compound & space group & case & method & volume [Å³ per atom] & expt. \\
\hline
PtPbF6 & R-3 & - & PBEsol & 16.3 & - \\
SnFe3Ge2 & No. 191 & - & HSE06 & 16.7 & - \\
CrWCu2Al2 & No. 99 & - & PBEsol & 13.1 & - \\
NbSi2 & No. 63 & biaxially strained by +2.4% in the (001) plane & rVV10 & 16.1 & unstrained NbSi2 (P6222): volume 14.60 Å³/atom (diffraction) \\
Rb2Sb2SSe3 & No. 1 & - & LDA & 32.5 & - \\
TaMoRuPt & No. 47 & - & r²SCAN & 15.3 & - \\
ScNi4Cu & No. 216 & under 6 GPa & r²SCAN & 11.8 & - \\
PdTeO3 & P21/m & +1% biaxial strain in the (001) plane & rVV10 & 15.8 & - \\
ZrTiNbN3 & No. 107 & - & HSE12s & 10.6 & - \\
In2AlNSb2 & I-4m2 & - & PBEsol & 25.4 & - \\
AlVO4 & Cmcm & - & PBEsol & 10.8 & - \\
V2AlC MAX phase & - & biaxially strained by -0.5% in the (10-10) plane & PET-OMAD-S (machine-learned potential) & 11.6 & - \\
RbSc2Cl7 & No. 65 & - & PET-MAD-S 1.6 (machine-learned potential) & 26.5 & - \\
TiGeP2O & No. 9 & - & LAK & 22.3 & - \\
BaCa2Ta2O8 & R3m & - & r²SCAN & 15.7 & - \\
ZnCd2Ge3As6 & No. 5 & - & r²SCAN & 24.4 & - \\
elpasolite Na2LiAlH6 & - & - & SevenNet-l3i5 (machine-learned potential) & 10.0 & - \\
TiNi2Al & No. 194 & - & OFR2 & 12.9 & - \\
AgPt & No. 123 & superlattice period 1 + 1 & MS2 & 15.7 & - \\
Ta2Fe3Mn & R-3m & - & r²SCAN & 13.4 & - \\
CaNi3ZnAl & No. 10 & - & OFR2 & 14.6 & - \\
GaAlN2 & No. 59 & - & PET-OMat-S+D3(BJ) (machine-learned potential) & 8.8 & - \\
anti-CdCl2-type Y2C & - & biaxially strained by +0.8% in the (0001) plane & PET-OMAD-S (machine-learned potential) & 22.5 & unstrained Y2C (R-3m): volume 22.71 Å³/atom (diffraction) \\
Al2AsSb & No. 156 & - & PBEsol & 26.0 & - \\
NbVO5 & No. 40 & biaxially strained by +1.2% in the (001) plane & MACE-MPA-0 (machine-learned potential) & 21.3 & - \\
Li4SrSb2 & R-3m & - & PBEsol & 22.5 & - \\
Zr2O & No. 162 & - & r²SCAN & 15.9 & - \\
Sn3As2Se3S3 & P1 & - & LDA & 25.0 & - \\
BeSnGe2P4 & No. 82 & - & MACE-MPA-0 (machine-learned potential) & 20.8 & - \\
Ta2Sn & No. 194 & - & HSEsol+SOC & 18.4 & - \\
PbSi3CGe3 & No. 38 & - & HSE06 & 19.0 & - \\
WCo8 & No. 139 & - & PET-OMat-S (machine-learned potential) & 11.2 & - \\